First-principles data

tetragonal Sc2Cu3 in I4/mmm was studied in HSE06, where its average volume per atom equals 16 Å^3/atom.
Within r²SCAN+SOC, orthorhombic WRh5 in Amm2 is found to have an average volume per atom of 14 Å^3/atom.
trigonal TiV3C2P2 in P3m1 was studied in r2SCAN, where its average volume per atom equals 11 Å^3/atom.
orthorhombic Y2Ni2Ga in Immm was studied in r2SCAN, where its average volume per atom equals 18 Å^3/atom.
Within HSE06, orthorhombic Rb2TeSe2 in Cmc2_1 is found to have an average volume per atom of 37 Å^3/atom.
Within HSE06, orthorhombic Zn3STe2 in Imm2 is found to have an average volume per atom of 26 Å^3/atom.
Within HSE06, Cd2Be4Se5S in P1 is found to have an average volume per atom of 20 Å^3/atom.
Within r²SCAN+D3(BJ)-ATM, NbVMo3 in Cmcm is found to have an average volume per atom of 15 Å^3/atom.
monoclinic In3AlN2P2 in Pm was studied in r2SCAN, where its average volume per atom equals 21 Å^3/atom.
monoclinic Y3Ag2Ga in C2/m was studied in PET-OMAD-S (machine-learned potential), where its average volume per atom equals 23 Å^3/atom.
monoclinic Ti2Sn2SSe7 in Cm was studied in rVV10, where its average volume per atom equals 25 Å^3/atom.
Nb3AsS6 in P21/m was studied in r2SCAN, where its average volume per atom equals 19 Å^3/atom.
Within r2SCAN, tetragonal TiTe4 in P4/mcc is found to have an average volume per atom of 30 Å^3/atom.
monoclinic Hf2S3Se in Pm was studied in PET-OMat-S+D3(BJ) (machine-learned potential), where its average volume per atom equals 22 Å^3/atom.
Within MACE-MPA-0 (machine-learned potential), BaRuO4 in I41/a (remark: not the ground state) is found to have an average volume per atom of 18 Å^3/atom.
Within r2SCAN, Sc5AsSe5 in C2/m is found to have an average volume per atom of 22 Å^3/atom.
Within PBEsol, monoclinic CsAlTe2 in C2/c is found to have an average volume per atom of 39 Å^3/atom.
scheelite-type praseodymium(III) arsenate was studied in PBEsol, where its average volume per atom equals 13 Å^3/atom.
Within PBEsol, rhombohedral Mg5In in R32 is found to have an average volume per atom of 22 Å^3/atom.
Within MACE-MPA-0 (machine-learned potential), orthorhombic Au4InSn2 in Pbam (remark: doubtful: it relaxed to a cell whose proportions differ from the given one's by over 8%) is found to have an average volume per atom of 23 Å^3/atom.
Within r2SCAN, cotunnite-type calcium difluoride is found to have an average volume per atom of 12 Å^3/atom. Experiment gives CaF2 (Fm-3m) a volume of 13.59 Å³/atom (diffraction).
Within LDA, Cs2RbTaS2Se2 in Fmm2 is found to have an average volume per atom of 34 Å^3/atom.
Within PBEsol, orthorhombic Sc2Hf3ZrAl6 in Imm2 is found to have an average volume per atom of 19 Å^3/atom.
orthorhombic MnPt4Zn3 in Pmmm was studied in HISS, where its average volume per atom equals 14 Å^3/atom.